Computed values

Calculations on LaMg2Pd2Ga2 (R-3m) with r2SCAN yield a V/N of 20.2 Å^3/atom.
Calculations on CoPd3 (Imm2) with r2SCAN yield a V/N of 14.3 Å^3/atom.
Calculations on K2NaPuBr6 (P21/c) with r2SCAN+U yield a V/N of 34.1 Å^3/atom.
With r2SCAN, we obtain for ordered Hf0.5Zr0.5TaGe (I4mm) a V/N of 18.4 Å^3/atom.
With r2SCAN+U, we obtain for Tl2NpW3O12 (R-3m) a V/N of 16.5 Å^3/atom.
Calculations on CaAl2As2 (R-3m) with r2SCAN yield a V/N of 23.3 Å^3/atom.
With r2SCAN+rVV10, we obtain for Na3Tl3CdCl8 (R-3m) a V/N of 27.5 Å^3/atom.
Calculations on C16H36N4NiO4P2S4 (P-1) with r2SCAN+rVV10 yield a V/N of 9.8 Å^3/atom.
Calculations on ZnBeF4 (I-4) with r2SCAN yield a V/N of 16.1 Å^3/atom.
With r2SCAN, we obtain for Mn5AuS8 (F-43m) a V/N of 18.7 Å^3/atom.
With r2SCAN, we obtain for V2Fe3Ni3 (Pmmm) a V/N of 11.4 Å^3/atom.
Calculations on C5H12F5N2P (Cc) with r2SCAN+rVV10 yield a V/N of 8.3 Å^3/atom. In experiments on C5H12F5N2P (Cc), the volume is 9.04 Å³/atom (173 K, diffraction).
With r2SCAN+rVV10, we obtain for Cs2Te2 (P-62m) a V/N of 52.4 Å^3/atom.
Calculations on TcClF3 (Cmmm) with r2SCAN+rVV10 yield a V/N of 16.1 Å^3/atom.
With r2SCAN+U, we obtain for La3Cr2CmV2O12 (Pmm2) a V/N of 11.8 Å^3/atom.
With r2SCAN+rVV10, we obtain for Ca3GeSe4 (Pmm2) a V/N of 25.2 Å^3/atom.
With r2SCAN, we obtain for Fe3As (Pm-3m) a V/N of 12.8 Å^3/atom.
Calculations on Mn3RuPt12 (P4/mmm) with r2SCAN yield a V/N of 15.0 Å^3/atom.
With r2SCAN+rVV10, we obtain for Ta4BTe8 (Pbam) a V/N of 26.3 Å^3/atom. Experimentally, Ta4BTe8 (Pbam) has a volume of 25.30 Å³/atom (diffraction).
With r2SCAN+rVV10, we obtain for SrLaCuSe3 (Pnma) a V/N of 25.9 Å^3/atom.
With r2SCAN+rVV10, we obtain for C6H12ClNO3 (P21) a V/N of 8.5 Å^3/atom. Experiment gives it a volume of 8.79 Å³/atom (90 K, diffraction).
Calculations on Y3Au7Si4 (C2/m) with r2SCAN yield a V/N of 18.6 Å^3/atom.
Calculations on O3-lithium titanium disulfide with r2SCAN yield a V/N of 16.2 Å^3/atom. Experiment gives LiTiS2 (P-3m1) a volume of 16.03 Å³/atom (diffraction).
With r2SCAN+rVV10, we obtain for C17H16N2O4S (P-1) a V/N of 9.3 Å^3/atom.
With r2SCAN+U, we obtain for CrVO3 (P1) a V/N of 9.9 Å^3/atom.
Calculations on Ba3Zn4Sn4 (Immm) with r2SCAN yield a V/N of 28.9 Å^3/atom.
Calculations on Cs3ICl2 (P-3m1) with r2SCAN+rVV10 yield a V/N of 45.9 Å^3/atom.
With r2SCAN, we obtain for TiWAl6 (P4/mmm) a V/N of 15.1 Å^3/atom.
With r2SCAN, we obtain for Mg12RhZn6 (R-3) a V/N of 18.6 Å^3/atom.
Calculations on Ce4TiO4Se4 (C2/m) with r2SCAN yield a V/N of 21.1 Å^3/atom.
With r2SCAN, we obtain for SrNi4P2 (Cmmm) a V/N of 14.9 Å^3/atom.
With r2SCAN, we obtain for La2SiBC (P21/m) a V/N of 19.9 Å^3/atom.